Computed values

We ran PBEsol on PdSeTe (space group No. 29) and found that its volume is 21.4 Å³ per atom.

In the lab, BeF2 (P3121) shows a volume of 11.21 Å³/atom (100 K, diffraction). We ran PBE on α-quartz BeF<sub>2</sub> and found that its volume is 12.0 Å³ per atom.

We ran PBEsol on Ni3In2Bi2 (space group C2/m) and found that its volume is 19.0 Å³ per atom.

When TiCrO<sub>4</sub> (space group No. 65) is calculated with PBE, the volume is 10.2 Å³ per atom.

In the lab, ScCuO2 (P63/mmc) shows a volume of 12.77 Å³/atom (100 K, diffraction). When ScCuO2 (space group C2/m) is calculated with LDA+U, the volume is 12.2 Å³ per atom.

When Pb3HgSeTe3 (space group Amm2) is calculated with PET-OMat-S (machine-learned potential), the volume is 35.0 Å³ per atom.

We ran PET-OMat-S (machine-learned potential) on Os<sub>3</sub>RuP<sub>8</sub> (space group No. 12) and found that its volume is 14.9 Å³ per atom.

When AgReO4 (I41/a) is measured, the volume is 14.18 Å³/atom (297 K, diffraction). When AgReO4 (space group I41/a) is calculated with SevenNet-0 (machine-learned potential), the volume is 15.0 Å³ per atom.

We ran PBEsol on SnSi<sub>3</sub> (space group No. 156) and found that its volume is 23.3 Å³ per atom.

We ran PBEsol on ScGe<sub>2</sub>NbO<sub>8</sub> (space group No. 82) and found that its volume is 10.0 Å³ per atom.

When AgInSe2 (I-42d) is measured, the volume is 27.00 Å³/atom (diffraction). We ran LDA on chalcopyrite AgInSe<sub>2</sub> (space group No. 122) and found that its volume is 26.7 Å³ per atom.

We ran r²SCAN+D4 on Cs<sub>3</sub>SF (space group No. 221) and found that its volume is 35.6 Å³ per atom.

When half-Heusler YPtBi is calculated with PET-OMat-S (machine-learned potential), the volume is 25.6 Å³ per atom.

When TiGeSi (space group No. 15) is calculated with PBEsol, the volume is 14.6 Å³ per atom.

We ran PET-OMat-S (machine-learned potential) on Pt4Bi5P3 (space group R3) and found that its volume is 22.2 Å³ per atom.

Experiment gives HoBi (Fm-3m) a volume of 30.20 Å³/atom (diffraction). We ran PBE+U on NaCl-type HoBi and found that its volume is 32.7 Å³ per atom.

We ran PET-MAD-S 1.6 (machine-learned potential) on Hf<sub>2</sub>TiN<sub>3</sub> (space group No. 71) and found that its volume is 11.0 Å³ per atom.

In the lab, Ge (Fd-3m) shows a volume of 22.63 Å³/atom (diffraction). When diamond-cubic Ge (space group Fd-3m) is calculated with GFN1-xTB (tight binding), the volume is 24.4 Å³ per atom.

We ran MACE-MPA-0 (machine-learned potential) on Cs<sub>2</sub>NaScI<sub>6</sub> (space group No. 225) and found that its volume is 45.3 Å³ per atom.

When Sc<sub>3</sub>AlN<sub>4</sub> (space group No. 12) is calculated with PBEsol, the volume is 10.5 Å³ per atom.

As measured, BaSnO3 (Pm-3m) has a volume of 13.87 Å³/atom (diffraction). When cubic BaSnO<sub>3</sub> (space group No. 221) is calculated with PBEsol, the volume is 14.0 Å³ per atom.

When In<sub>2</sub>CS (space group No. 160) is calculated with PET-OMat-S (machine-learned potential), the volume is 21.5 Å³ per atom.

When KNaSiAs<sub>2</sub> (space group No. 5) is calculated with PET-OMAD-S (machine-learned potential), the volume is 26.7 Å³ per atom.

When Al3NPAs (space group P3m1) is calculated with r2SCAN, the volume is 17.6 Å³ per atom.

When TaW<sub>2</sub>ZrSeS<sub>7</sub> (space group No. 6) is calculated with r²SCAN+D3(BJ), the volume is 19.7 Å³ per atom.

We ran PBE on ZrMoTe<sub>8</sub> (space group No. 89) and found that its volume is 31.2 Å³ per atom.

We ran PBEsol on ScGa3O6 (space group R3) and found that its volume is 10.2 Å³ per atom.

We ran PBEsol on Ga<sub>2</sub>AlAs<sub>3</sub> (space group No. 8) and found that its volume is 22.8 Å³ per atom.

We ran PBEsol on AuInTe<sub>2</sub> (space group No. 156) and found that its volume is 32.7 Å³ per atom.

In the lab, Tl4V2O7 (P-3m1) shows a volume of 18.17 Å³/atom (293 K, diffraction). We ran SevenNet-0 (machine-learned potential) on Tl4V2O7 (space group P-3m1) and found that its volume is 19.9 Å³ per atom.

When W<sub>3</sub>MoS<sub>6</sub>Se<sub>2</sub> (space group No. 8) is calculated with MACE-MPA-0+D3(BJ) (machine-learned potential), the volume is 18.5 Å³ per atom.

We ran SevenNet-l3i5 (machine-learned potential) on YCN (space group No. 12) and found that its volume is 14.0 Å³ per atom.